Simulation summary

Ge2SbAlS5, isolated sheet; DFT (PBEsol) (remark: doubtful); ionization potential (IP): 4.82 eV
α-cesium lead bromide, +1% biaxial strain parallel to (111); SCAN; volume per atom: 41.7 A^3/atom [experiment: unstrained CsPbBr3 (Pm-3m): volume = 40.45 Å³/atom (diffraction)]
CoIr in R-3m, -0.8% biaxial strain parallel to (11-20); DFT (PBEsol); volume per atom: 12.3 A^3/atom
Ca4CCl4 in I4/mmm; PET-OMAD-S (machine-learned potential); volume per atom: 21.1 A^3/atom
NiPd in R-3m; DFT (PBEsol) (remark: doubtful: it includes the strain energy of another functional's geometry); energy relative to the C2/m phase: 33.72 meV atom⁻¹
LiCNi3 in Pm-3m; PET-OMat-S (machine-learned potential); compression modulus: 170 GPa
RuB2 in Pmmn; r2SCAN meta-GGA; a: 2.871 Å; lattice parameter b: 4.641 Å; unit-cell edge length c: 4.037 Å; mass per unit volume: 7.576 g/cm^3; nearest-neighbor distance averaged over all atoms: 1.934 Å; shortest bond length from Ru to its first coordination sphere: 2.157 Å [experiment: a = 2.865, b = 4.645, c = 4.045 Å (diffraction, on the paper's own axes), density = 7.567 g/cm³ (X-ray)]
V3ScAs5 in P-62m, under an applied pressure of 6 GPa; r2SCAN meta-GGA; density of states within about 0.2 eV of the Fermi energy: 0.484 states/eV per atom; spin polarisation in the vicinity of the Fermi level: 20.10 %; maximum spin magnetic moment on a single atom: 1.342 Bohr magnetons
NbCrN in P4/nmm; PET-MAD-S 1.6 (machine-learned potential); min. optical phonon freq. at Γ (imag. as negative): 139.8 cm-1
2H-barium manganite in P6_3/mmc; DFT (PBEsol) (remark: not the ground state); ΔHf: -2.35 eV/atom
Nb2TaAsO10 in Amm2; r2SCAN meta-GGA; theoretical Eg: 3.45 eV
ordered W0.875Mo0.125 in P-4m2, +3% strain applied along the [110] axis; TPSS; density of states within about 0.2 eV of the Fermi energy: 0.353 states/eV per atom
Bi2FeNiO6 in R3, +0.75% uniaxial strain along [0001]; DFT (PBEsol); magnetic moment per atom: 0.40 μ_B/atom
hafnium diselenide in P4_2/nmc; HSE06 hybrid DFT; theoretical Eg: 0.84 eV [experiment: HfSe2 (phase not stated): band gap = 1.13 eV (indirect, bulk)]
MnNa2Cl4 in Pbam, FM ordering; r2SCAN meta-GGA (remark: doubtful: it includes the strain energy of another functional's geometry); ΔHf: -1.89 eV/atom
RbAgCuBr4 in P42/mmc, -1% biaxial strain in the (100) plane; PET-OMat-S (machine-learned potential); volume per atom: 36.5 A^3/atom
zinc-blende CdS in F-43m, -0.75% biaxial strain in the (110) plane; DFT (PBEsol) (remark: without LO-TO splitting); highest-frequency Γ mode without LO–TO splitting: 238 cm-1 [experiment: CdS (F-43m): highest zone-centre phonon = 246 cm⁻¹ (film, 4.1 nm, 100 K, in situ resonant Raman)]
Ni2Pt3Fe5 in P4/mmm, -0.75% strain applied along the [100] axis; DFT (PBEsol); theoretical Eg: 0.00 eV
BiZnCu6 in Pmm2, +2% biaxial strain parallel to (010); r2SCAN meta-GGA; a: 4.292 Å; lattice parameter b: 5.564 Å; unit-cell edge length c: 4.696 Å; mass per unit volume: 9.708 g/cm^3; nearest-neighbor distance averaged over all atoms: 2.540 Å; shortest bond length from Cu to its first coordination sphere: 2.429 Å
ordered In0.2Ga0.8As in R3m, under an applied pressure of 8 GPa; HSE06 hybrid DFT; theoretical Eg: 1.50 eV [experiment: In0.2Ga0.8As (alloy, F-43m): band gap = 1.13 eV (film, 300 K, direct; epitaxial single crystal on (100) GaAs, n = 1e17-1e18 cm-3, electroreflectance)]
Bi2PbTe4, isolated sheet; DFT (PBEsol); theoretical Eg: 0.96 eV
Al2Ga4N5As in P3m1; SevenNet-0 (machine-learned potential); volume per atom: 13.1 A^3/atom
CoMoSi4 in Cmmm; WC; density of states within about 0.2 eV of the Fermi energy: 0.605 states/eV per atom; spin polarisation in the vicinity of the Fermi level: 1.19 %; maximum spin magnetic moment on a single atom: 0.611 Bohr magnetons
ZnSiO3 in R32, +2% biaxial strain in the (0001) plane, other dimensions held; rigid-ion Morse (force field); E(ε) − E(0): 11.01 meV atom⁻¹; mean biaxial stress (tension positive): 9.272 GPa
TiNbC2 in P4/mmm; revPBE; volume per atom: 10.9 A^3/atom
Al5GaAs6 in Pm, lattice parameters set to GaAl5P6 values; PBE0@PBE; theoretical minimum direct band gap: 2.502 eV
Zn2TlNaF6 in Pmm2, under an applied pressure of 2.5 GPa; WC; theoretical minimum direct band gap: 4.232 eV
ordered In0.5Al0.5N in P3m1; optB88-vdW; compression modulus: 150 GPa
cubic diamond (carbon); DFT (PBEsol); average high-frequency dielectric constant: 5.873; directionally averaged long-wavelength refractive index: 2.424; optical anisotropy Δn (ne − no): 0.000 [experiment: electronic permittivity = 5.5 (diamond, table mostly at 300 K), refractive index = 2.42 (diamond, visible light); C (graphite, P63/mmc): size of the birefringence = 0.5 (single crystal)]
Ga2InScO6 in P-3m1; DFT (PBEsol); direction-averaged hole mass mh (harmonic mean): 2.190 m0
LaCrGa in P21/c; DFT (PBE); volume per atom: 23.1 A^3/atom
WVN2 in P4/mmm; DFT (PBE) (remark: doubtful); density of states within about 0.2 eV of the Fermi energy: 0.761 states/eV per atom; average Fermi velocity: 4.347 10⁵ m/s